Simulation summary

formula	symmetry	case	theory	remark	result	experiment
layered LiCoO₂	No. 166	lead on the lithium site (PbLi), 6.25% Pb-doped, under +2% (0001) epitaxial strain	PBE	-	unit cell dimension a 2.905 angstrom; unit-cell edge length c 14.38 angstrom; average bond length at the dopant site (6 nearest neighbors) 2.306 angstrom; relative change in volume per atom 3.714 %	-
CoFe	No. 166	(112̄0) face, d_slab = 6.3 Å	PBE	-	average DOS within approximately ±0.2 eV of the Fermi level 1.276 states/eV per atom; spin polarisation of the electronic states near the Fermi level -74.44 %; max. atomic spin moment m_s 2.919 μB	-
HfTiO4	C2/m	(001) surface, 6.5 Å film	r2SCAN	-	avg. NN distance r_NN 1.893 angstrom; film thickness (nucleus to nucleus) 4.776 angstrom; shortest interatomic distance 1.791 angstrom	-
BiTaSe₄	No. 187	lead on the bismuth site (PbBi), -1.5% biaxial strain in the (0001) plane, 1/4 doping	rev-vdW-DF2	-	average DOS within approximately ±0.4 eV of the Fermi level 0.661 states/eV per atom	-
Pd	-	-	MACE-MPA-0 (machine-learned potential)	-	polycrystalline longitudinal sound velocity 4.215 km s⁻¹; polycrystalline transverse sound velocity 2.016 km s⁻¹; Debye temperature from elastic constants 270.6 K	longitudinal speed of sound 4540 m/s (fcc, 293 K), transverse speed of sound 1900 m/s (fcc), Debye temperature 274 K (bulk value)
CuPt-ordered In₂AsSb	No. 160	(112̄0) face, d_slab = 6.7 Å	HSE06	-	electron affinity (EA) 4.33 eV	-
LuSc₂N₃	No. 71	(010) face, d_slab = 4.6 Å	PBEsol	doubtful: it includes the strain energy of another functional's geometry	surface energy σ 1.32 J m-2	-
YGaO₃	No. 167	-	PBE	-	formation energy from the elements -2.65 eV per atom	-
TaWMo₂Si₈	No. 35	-	revPBE	-	average DOS within approximately ±0.4 eV of the Fermi level 0.232 states/eV per atom	-
LiMnAs	No. 129	-	PBEsol	-	unit cell dimension a 4.063 angstrom; unit-cell edge length c 6.035 angstrom	a = 4.263, c = 6.179 Å (neutron powder diffraction)
MgSiTe₃	No. 160	sheet, 2-layer stack	r2SCAN	doubtful	work function Φ 4.91 eV	-
Cs₂SnI₆ double perovskite	-	(111) face, d_slab = 6.7 Å	PBEsol+D3	-	electron affinity (EA) 5.12 eV	-
fluorite-type PtAl2	Fm-3m	(110) surface, 12.5 Å film	r2SCAN	doubtful: the k-mesh, or the interpolation on it, may be too coarse	average DOS within approximately ±0.2 eV of the Fermi level 0.405 states/eV per atom	-
CoAgCu₂	No. 123	(110) face, d_slab = 3.8 Å	PET-OMat-S (machine-learned potential)	-	surface energy σ 1.37 J m-2	-
GaAl₂As₂P	No. 8	(010) face, d_slab = 8.0 Å	MS2	-	electron affinity (EA) 4.16 eV	-
NiZnGa2	P-3m1	(10-10) surface, 10.0 Å film	PBEsol	-	avg. NN distance r_NN 2.358 angstrom; film thickness (nucleus to nucleus) 7.838 angstrom; shortest interatomic distance 2.299 angstrom	-
ZrSeTe	No. 164	sheet, 1 ML	LDA	-	formation energy from the elements -1.10 eV per atom	-
W₃MoS₈	No. 8	sheet, 2-layer stack	HSE06	-	calculated smallest direct gap 2.268 eV	Mo0.25W0.75S2 (alloy, P63/mmc): band gap 2.27 eV (1 layer, 300 K, scanning tunnelling spectroscopy)
Bi2O2Se	I4/mmm	-	PBEsol	-	volume 18.2 Å³ per atom	volume 18.49 Å³/atom (diffraction)
SnS2	Pbcn	-	MACE-MPA-0+D3(BJ) (machine-learned potential)	-	formation energy from the elements -0.37 eV per atom	SnS2 (P-3m1): formation enthalpy -167 kJ/mol (298 K)
Cd₃ZnSe₄	No. 156	(112̄0) face, d_slab = 10.5 Å	LDA	doubtful: it includes the strain energy of another functional's geometry	surface energy σ 0.37 J m-2	-
MgCdZnO₃	No. 8	(010) face, d_slab = 5.0 Å	r2SCAN+D3(BJ)	-	electron affinity (EA) 3.80 eV	-
Y3Lu2AlO9	P31m	-	PBE	-	m_h* (harmonic average over directions) 1.106 mₑ	-
LiCo₆P₄	No. 187	tellurium on the phosphorus site (TeP) (9-fold site), Te doping level: 12.5%	WC	-	average DOS within approximately ±0.4 eV of the Fermi level 0.639 states/eV per atom	-
BaZnO₂	No. 152	(101̄0) face, d_slab = 11.9 Å	rigid-ion Morse (force field)	-	surface energy σ 1.13 J m-2	-
Sc₃Al₂N₅	No. 12	(100) face, d_slab = 10.4 Å	PET-MAD-S 1.6 (machine-learned potential)	-	surface energy σ 2.16 J m-2	-
CuZnAsBr	No. 160	sheet, 2-layer stack	PBE+D3(BJ)	-	average DOS within approximately ±0.2 eV of the Fermi level 0.249 states/eV per atom	-
Cs₂FI	No. 166	(112̄0) face, d_slab = 7.2 Å	HSE06@PBE	-	electron affinity (EA) 1.47 eV	-
PdNiGe₂	No. 31	(100) face, d_slab = 7.0 Å	PBE	-	work function Φ 4.44 eV	-
GaB₆As	No. 5	neutral boron vacancy (VB) (site 3 of 12), 32-atom host supercell, chemical potentials taken from the elemental phases	PBE+D3(BJ)	doubtful: it includes the strain energy of another functional's geometry	defect formation enthalpy ΔH_f 2.15 eV	-
Li4Zn4AsP3	P-43m	-	PBE	-	calculated E_g 1.05 eV	-
Al2CO	P-6m2	(11-20) surface, 5.2 Å film	r2SCAN+rVV10	-	electron affinity (EA) 2.90 eV	-